Simulation summary

When La5CSe4 [No. 79] is calculated with DFT-PBEsol, the DOS near EF (about ±0.2 eV) is 0.492 states/eV per atom, the Hill shear modulus is 39.81 GPa, the VRH-averaged elastic modulus E is 101.7 GPa, the elastic constant C11 is 162.7 GPa, the elastic constant C12 is 46.86 GPa and the elastic constant C13 is 25.27 GPa.
When Al2Cu3RhNb2 [No. 156] is calculated with DFT-HSE06, the heat of formation is -0.28 eV atom⁻¹.
We ran DFT-HSE06 on Mn2KBr7 [No. 65] (remark: not the ground state) and found that its magnetic moment is 0.80 μB/atom.
When Mo2WS2Se2Te2 [No. 156] is calculated with rVV10, the atomic volume is 22.5 Å³/atom.
When CO2 [No. 60] is calculated with r2SCAN0, the theoretical Eg is 9.48 eV.
We ran DFT-r2SCAN on Mg3AuRh4 [No. 141] (P = 5 GPa) and found that its atomic volume is 14.5 Å³/atom.
We ran rMS-RPBEl on PtNi2 [No. 164] (in the Ir2Pt lattice) and found that its DOS near EF (about ±0.2 eV) is 1.217 states/eV per atom, its Fermi velocity averaged over the Fermi surface is 3.075 10⁵ m/s, its DOS spin polarization near EF is -69.94 % and its maximum local spin moment is 0.931 Bohr magnetons.
When γ-Sn2Bi2O7 ((110)-plane biaxial strain: +2%) is calculated with HLE16 (remark: doubtful), the hole effective mass (harmonic mean over directions) is 4.337 m₀.
We ran SevenNet-0 (machine-learned potential) on CrV4Si3 [No. 140] and found that its bulk modulus B is 185 GPa.
When wurtzite InN [No. 186] is calculated with DFT (LDA), the atomic volume is 15.3 Å³/atom. Measurements on it find a volume of 15.39 Å³/atom (diffraction).
We ran DFT-PBEsol on CuPt4Ir3 [No. 123] (in the Co3Pt4Cu lattice) and found that its elastic constant C33 is 580.4 GPa, its elastic constant C44 is 234.3 GPa, its ν (Hill average) is 0.337, its polycrystalline longitudinal sound velocity is 5.530 km/s, its polycrystalline shear wave velocity is 2.746 km/s and its Debye temperature derived from elastic moduli is 389.8 K.
We ran DFT-HSE06 on Ti2GaCuO6 [No. 146] and found that its theoretical minimum vertical band gap is 2.133 eV.
We ran DD-r2SCANH on LiBSe2 [No. 122] (-1.5% uniaxial deformation along [001], cell otherwise fixed) and found that its theoretical minimum vertical band gap is 3.198 eV and its median optical transition energy is 7.358 eV.
We ran MACE-MPA-0 (machine-learned potential) on HgCd2S2Te [No. 44] and found that its Hill shear modulus is 14.02 GPa, its VRH-averaged elastic modulus E is 37.80 GPa, its ν (Hill average) is 0.348, its polycrystalline longitudinal sound velocity is 3.229 km/s, its polycrystalline shear wave velocity is 1.559 km/s and its Debye temperature derived from elastic moduli is 168.6 K.
We ran DD-RSH-CAM on C20H14S2 [No. 14] (P = 4 GPa) and found that its theoretical Eg is 1.97 eV.
When La2MgSiSe6 [No. 148] is calculated with DFT-r2SCAN, the electron effective mass m* is 0.57 m₀.